{"compound": "NiSn", "space_group": "P63/mmc", "method": "DFT-PBEsol", "mean atomic volume [Å^3/atom]": 16.8, "experiment": "volume = 18.18 Å³/atom (diffraction)"}
{"compound": "BaScCuSe3", "space_group": "No. 63", "method": "MACE-MPA-0 (machine-learned potential)", "mean atomic volume [Å^3/atom]": 24.6}